[r2SCAN] Pd5SnGe in #123 (remark: metallic, and in good metals electrons carry most of the heat): carrier thermal conductivity at room temperature according to the Wiedemann–Franz law = 60 W/(m K), B/G ratio = 2.67, longitudinal sound velocity = 4.81 km s⁻¹, speed of sound (transverse waves) = 2.40 km s⁻¹, average speed of sound = 2.69 km s⁻¹, θ_Debye = 318 K, minimum phonon thermal conductivity = 0.84 W/(m K)
[r2SCAN] ordered TiGa0.75Al0.25 in #47 (remark: metallic, and in good metals electrons carry most of the heat): carrier thermal conductivity at room temperature according to the Wiedemann–Franz law = 45 W/(m K), B/G ratio = 1.57, longitudinal sound velocity = 6.41 km s⁻¹, speed of sound (transverse waves) = 3.77 km s⁻¹, average speed of sound = 4.17 km s⁻¹, θ_Debye = 498 K, minimum phonon thermal conductivity = 1.2 W/(m K)
[r2SCAN] Ti3Cu2Al in #123 (remark: metallic, and in good metals electrons carry most of the heat): carrier thermal conductivity at room temperature according to the Wiedemann–Franz law = 22 W/(m K), B/G ratio = 1.97, longitudinal sound velocity = 6.22 km s⁻¹, speed of sound (transverse waves) = 3.42 km s⁻¹, average speed of sound = 3.81 km s⁻¹, θ_Debye = 462 K, minimum phonon thermal conductivity = 1.2 W/(m K)
[r2SCAN] Ir2TiGa in #139 (remark: metallic, and in good metals electrons carry most of the heat): carrier thermal conductivity at room temperature according to the Wiedemann–Franz law = 45 W/(m K), B/G ratio = 2.17, longitudinal sound velocity = 5.29 km s⁻¹, speed of sound (transverse waves) = 2.83 km s⁻¹, average speed of sound = 3.16 km s⁻¹, θ_Debye = 387 K, minimum phonon thermal conductivity = 1.0 W/(m K)
[r2SCAN] Mg3ZnAl3Ge2 in #189 (remark: metallic, and in good metals electrons carry most of the heat): carrier thermal conductivity at room temperature according to the Wiedemann–Franz law = 31 W/(m K), B/G ratio = 1.96, longitudinal sound velocity = 5.67 km s⁻¹, speed of sound (transverse waves) = 3.13 km s⁻¹, average speed of sound = 3.49 km s⁻¹, θ_Debye = 397 K, minimum phonon thermal conductivity = 0.97 W/(m K)
[r2SCAN] ScAl2Si2 in #164 (remark: metallic, and in good metals electrons carry most of the heat): carrier thermal conductivity at room temperature according to the Wiedemann–Franz law = 47 W/(m K), B/G ratio = 1.85, longitudinal sound velocity = 7.32 km s⁻¹, speed of sound (transverse waves) = 4.10 km s⁻¹, average speed of sound = 4.56 km s⁻¹, θ_Debye = 514 K, minimum phonon thermal conductivity = 1.2 W/(m K)
[r2SCAN] fluorite-type CuAl2 in #225 (remark: metallic, and in good metals electrons carry most of the heat): carrier thermal conductivity at room temperature according to the Wiedemann–Franz law = 180 W/(m K), B/G ratio = 1.73, longitudinal sound velocity = 6.79 km s⁻¹, speed of sound (transverse waves) = 3.88 km s⁻¹, average speed of sound = 4.31 km s⁻¹, θ_Debye = 512 K, minimum phonon thermal conductivity = 1.3 W/(m K); vs observed: CuAl2 (I4/mcm): Debye temperature = 402 K (single crystal, from elastic constants, pulse-echo-overlap elastic constants at 4.2 K)
[r2SCAN] BaPd2Al in #59 (remark: metallic, and in good metals electrons carry most of the heat): carrier thermal conductivity at room temperature according to the Wiedemann–Franz law = 46 W/(m K), B/G ratio = 2.79, longitudinal sound velocity = 3.52 km s⁻¹, speed of sound (transverse waves) = 1.74 km s⁻¹, average speed of sound = 1.95 km s⁻¹, θ_Debye = 201 K, minimum phonon thermal conductivity = 0.47 W/(m K)
[r2SCAN] Zr2CuGe2 in #12 (remark: metallic, and in good metals electrons carry most of the heat): carrier thermal conductivity at room temperature according to the Wiedemann–Franz law = 18 W/(m K), B/G ratio = 1.74, longitudinal sound velocity = 5.74 km s⁻¹, speed of sound (transverse waves) = 3.27 km s⁻¹, average speed of sound = 3.64 km s⁻¹, θ_Debye = 419 K, minimum phonon thermal conductivity = 1.0 W/(m K)
[r2SCAN] Zr3RhGa5 in P-62m (remark: metallic, and in good metals electrons carry most of the heat): carrier thermal conductivity at room temperature according to the Wiedemann–Franz law = 15 W/(m K), B/G ratio = 1.73, longitudinal sound velocity = 5.57 km s⁻¹, speed of sound (transverse waves) = 3.18 km s⁻¹, average speed of sound = 3.54 km s⁻¹, θ_Debye = 408 K, minimum phonon thermal conductivity = 1.0 W/(m K)
[r2SCAN] V4ZnC2Sb in #187 (remark: metallic, and in good metals electrons carry most of the heat): electronic contribution to the thermal conductivity (WF law, PBEsol, 300 K) = 8.2 W/(m K), B/G ratio = 1.90, longitudinal sound velocity = 6.23 km s⁻¹, speed of sound (transverse waves) = 3.46 km s⁻¹, average speed of sound = 3.85 km s⁻¹, θ_Debye = 491 K, minimum phonon thermal conductivity = 1.3 W/(m K)
[r2SCAN] Y4GaGe3 in #25 (remark: metallic, and in good metals electrons carry most of the heat): carrier thermal conductivity at room temperature according to the Wiedemann–Franz law = 22 W/(m K), B/G ratio = 1.38, longitudinal sound velocity = 5.30 km s⁻¹, speed of sound (transverse waves) = 3.22 km s⁻¹, average speed of sound = 3.55 km s⁻¹, θ_Debye = 372 K, minimum phonon thermal conductivity = 0.81 W/(m K)